Ca3NiN3 (Cmcm, orthorhombic) | DFT-PBEsol | magnetic moment: 0.14 μB/atom
Cr2S2ClI (Pmm2, orthorhombic) | r²SCANh | magnetic moment: 1.00 μB/atom
In2CuTiS4 (Amm2) | PBEsol+DMFT | max. long-lived d moment (PM state): 0.404 Bohr magnetons | largest instantaneous d-electron local moment: 1.561 Bohr magnetons | quasi-particle mass in units of the bare band mass: 1.270
Ti4FeAu (P4/mmm, tetragonal) | vdW-DF-cx | electronic density of states near the Fermi level (within about 0.2 eV): 0.618 states/eV per atom
C14H8Se2 (P21/c) | DFT (LDA) | calculated Eg: 2.35 eV
C6H6In2F2Se4 (P-1), at 1 GPa | r²SCAN+D3(BJ)-ATM+SOC (remark: doubtful) | direction-averaged hole mass mh (harmonic mean): 2.391 mₑ
cubic hafnium(IV) nitride (I-43d, cubic), ε = +2.4% along [111], all other strain components zero | DFT-HSE06 | calculated Eg: 1.96 eV [measured: unstrained Hf3N4 (I-43d): band gap 2.05 eV (soft X-ray absorption and emission spectroscopy)]
V5Cr3 (P4/mmm, tetragonal), +1% uniaxial strain parallel to [110] | DFT-r2SCAN | average Poisson strain: -0.507 %
Cs2Rh2NiS4 (Cmme), -2.4% biaxial strain in the (001) plane, other dimensions held | DFT-r2SCAN | calculated smallest direct gap: 0.387 eV
HfSn2TiS8 (C2/m, monoclinic) | DFT-HSE06 | shortest Ti–neighbor distance in the first coordination shell: 2.434 angstrom | longest Ti bond length in the first coordination shell: 2.483 angstrom
Mn6RuPd (Pm-3, cubic), lattice fixed to that of V6RuPd | r²SCAN+rVV10 (remark: doubtful) | magnetic moment: 2.63 μB/atom
GaAl2P3 (P3m1, trigonal), +1.6% uniaxial strain parallel to [0001] | PBEsol+D3(BJ) | strain energy per atom: 2.355 meV atom⁻¹ | σ_uniaxial (tensile > 0): 2.406 GPa
CaCuO2 (Cmmm, orthorhombic), +1.5% uniaxial strain parallel to [001] | PBEsol+DMFT | max. long-lived d moment (PM state): 0.779 Bohr magnetons | largest instantaneous d-electron local moment: 0.915 Bohr magnetons
PNbO4 (C2/c, monoclinic) | DFT-PBEsol | direction-averaged hole mass mh (harmonic mean): 1.431 mₑ | median photon energy of the optical transitions: 5.708 eV
Bi2InGaC2O2 (P3m1, trigonal) | WC (remark: doubtful: it includes the strain energy of another functional's geometry) | enthalpy of formation: 0.08 eV atom⁻¹
NaTlIn2ICl3 (Pm, monoclinic) | DFT-HSE06 | calculated Eg: 2.24 eV
C8H12S4 (P-1, triclinic), at 3 GPa | rVV10 | calculated Eg: 1.21 eV
Ba3Ca2Nb4O15 (P3m1, trigonal) | DD-PBE0 | calculated Eg: 4.39 eV
D022 VPt3, ε_biax = +1.2% in the (001) plane | DFT-r2SCAN | electronic density of states near the Fermi level (within about 0.2 eV): 0.803 states/eV per atom | average Fermi velocity: 3.747 10⁵ m/s | spin polarization near the Fermi level: 47.29 % | maximum local spin moment: 1.337 Bohr magnetons [measured: unstrained VPt3 (phase not stated): ordered moment 1 μB (for V, 1.7 K, atomically ordered)]
ZrGe2O6 (P-31m, trigonal) | TPSS | enthalpy of formation: -2.28 eV atom⁻¹
InNiGaF6 (P312) | DFT-HSE06 | mean atomic volume: 16.2 Å³ per atom
NaLi2AgI4 (Aem2, orthorhombic) | r²SCAN+D3(BJ)-ATM | mean atomic volume: 35.2 Å³ per atom
BaIrGeO6 (P312) | MACE-MPA-0 (machine-learned potential) | enthalpy of formation: -1.71 eV atom⁻¹
Ga4AlAsP4 (Imm2, orthorhombic) | DFT-HSE06 | calculated Eg: 2.17 eV